Compound, Symmetry, Case, Functional, Remark, Result, expt.
orthorhombic B4NP2As, No. 25, -, r²SCAN+D3(BJ), -, lattice constant a 3.089 Å; lattice constant b 7.120 Å; lattice constant c 5.377 Å; density 2.725 g/cm³; mean distance to the nearest neighbour 1.713 Å; shortest distance from P to its first shell of neighbours 1.740 Å, -
trigonal Mn6CN2, No. 162, at a pressure of 10 GPa, DFT-HSE06, -, net magnetic moment 2.2 μB per atom, -
MoReSe4, P-6m2, -, LAK, doubtful: it includes the strain energy of another functional's geometry, formation energy -0.4 eV per atom, -
monoclinic C28H16S2, No. 14, at a pressure of 1.5 GPa, rVV10, without LO-TO splitting, highest zone-center phonon frequency 3200 cm⁻¹, -
monoclinic ordered Hf0.5Zr0.5Se3, No. 6, with the lattice vectors of HfZrS6, r²SCAN+D3(BJ), -, density of states within about 0.2 eV of the Fermi level 0.169 states/eV per atom, -
tetragonal CrMo2NbN2, No. 99, -, PBEsol+DMFT, -, largest lasting moment of a d shell in the paramagnet 2.080 μB; largest instantaneous moment of a d shell 2.659 μB, -
KInP2S7, C2, at 2 GPa, evGW@r²SCAN, -, computed band gap 4.0 eV, -
monoclinic Hg6S2SeTe3, No. 12, -, revTPSS, -, density of states within about 0.4 eV of the Fermi level 0.472 states/eV per atom, -
rhombohedral Hf5C4O, No. 166, under uniaxial strain of -1% in the [11-20] direction, DFT-r2SCAN, -, lattice constant c 40.02 Å; density 12.87 g/cm³; mean distance to the nearest neighbour 2.263 Å; shortest distance from Hf to its first shell of neighbours 2.207 Å; longest distance from Hf to its first shell of neighbours 2.387 Å; mean transverse strain 0.208 %, -
NiTiGe half-Heusler, -, under uniaxial strain of +0.8% in the [111] direction, HLE16, -, mean electron effective mass 0.79 electron masses, -
orthorhombic V2Ta4Ge5, No. 72, -, DFT-HSE06, -, density of states within about 0.4 eV of the Fermi level 0.431 states/eV per atom, -
CaPbY4O8, F-43m, -, MS2, doubtful: it includes the strain energy of another functional's geometry, formation energy -3.1 eV per atom, -
tetragonal Bi2Ba5OSe, No. 123, -, DFT-PBEsol, -, elastic Debye temperature 183.1 K, -
monoclinic MoHfTi2C4, No. 12, under biaxial strain of +1.5% in the (001) plane, DFT-r2SCAN, -, lattice constant a 10.48 Å; lattice constant b 3.167 Å; lattice constant c 5.364 Å; density 7.926 g/cm³; mean distance to the nearest neighbour 2.177 Å; shortest distance from Mo to its first shell of neighbours 2.192 Å, -
orthorhombic PtNb8, No. 69, -, SCAN+rVV10, -, density of states within about 0.2 eV of the Fermi level 0.716 states/eV per atom, -
monoclinic ZnIn2SiO4, No. 12, under biaxial strain of +1.5% in the (001) plane, DFT-r2SCAN, -, computed band gap 0.0 eV, -
triclinic C14H14N4O6, No. 2, under uniaxial strain of +2.4% in the [010] direction, HSE06+D3, -, lattice constant a 3.703 Å; lattice constant b 7.608 Å; lattice constant c 12.23 Å; density 1.623 g/cm³; mean distance to the nearest neighbour 1.135 Å; shortest distance from O to its first shell of neighbours 1.240 Å, "C14H14N4O6 (P-1): a = 3.671, b = 7.603, c = 12.478 Å (single crystal, 100 K, single-crystal X-ray diffraction, on the paper's own axes)"
hexagonal AgCuBi2O4, No. 187, -, WC, -, mean electron effective mass 0.41 electron masses, -
monoclinic Sn2CdMgCs4, No. 12, -, DFT-r2SCAN, -, bulk modulus 12 GPa, -
RuIrNi2Cu8, I4/mmm, -, MACE-MPA-0 (machine-learned potential), without LO-TO splitting, highest zone-center phonon frequency 245 cm⁻¹, -
tetragonal Zn3AuY2, No. 99, -, DFT (LDA), -, density of states within about 0.2 eV of the Fermi level 0.730 states/eV per atom, -
cubic MoWBa2O6, No. 225, at a pressure of 10 GPa, PET-OMat-S (machine-learned potential), -, volume 14 Å³ per atom, -
tetragonal ZnFe2Si, No. 123, under uniaxial strain of +1.5% in the [001] direction, TPSS, -, density of states within about 0.2 eV of the Fermi level 0.880 states/eV per atom; mean Fermi velocity 2.813 10⁵ m/s; spin polarisation near the Fermi level -69.42 %; largest spin moment on one atom 0.781 μB, -
ScTiCu, P4/nmm, -, DFT-PBEsol, -, density of states within about 0.2 eV of the Fermi level 1.252 states/eV per atom, -
monoclinic Hf2Te, No. 12, under biaxial strain of +3% in the (001) plane, PET-OMat-S (machine-learned potential), -, "energy relative to the unstrained cell 19.65 meV/atom; mean in-plane stress, positive in tension 4.022 GPa", -
monoclinic Pt2CoFe3, No. 10, -, PBEsol+DMFT, -, computed band gap 0.0 eV, -
monoclinic C16H10ZnN4S4, No. 5, -, r²SCAN+D3(BJ)-ATM, -, mean electron effective mass 2.99 electron masses, -
tetragonal NiCoPd2Ge2, No. 115, -, WC, -, density of states within about 0.2 eV of the Fermi level 0.427 states/eV per atom, -
orthorhombic Ni3GeS4, No. 25, -, AM05, -, density of states within about 0.2 eV of the Fermi level 0.764 states/eV per atom, -
RuTeSe, P2/m, -, DFT-HSE06, -, computed smallest direct gap 0.879 eV, -
tetragonal IrBaGe, No. 129, -, BLYP, -, density of states within about 0.2 eV of the Fermi level 0.610 states/eV per atom, -
tetragonal Na2SiSTe2, No. 107, -, DFT-PBEsol, -, formation energy -0.5 eV per atom, -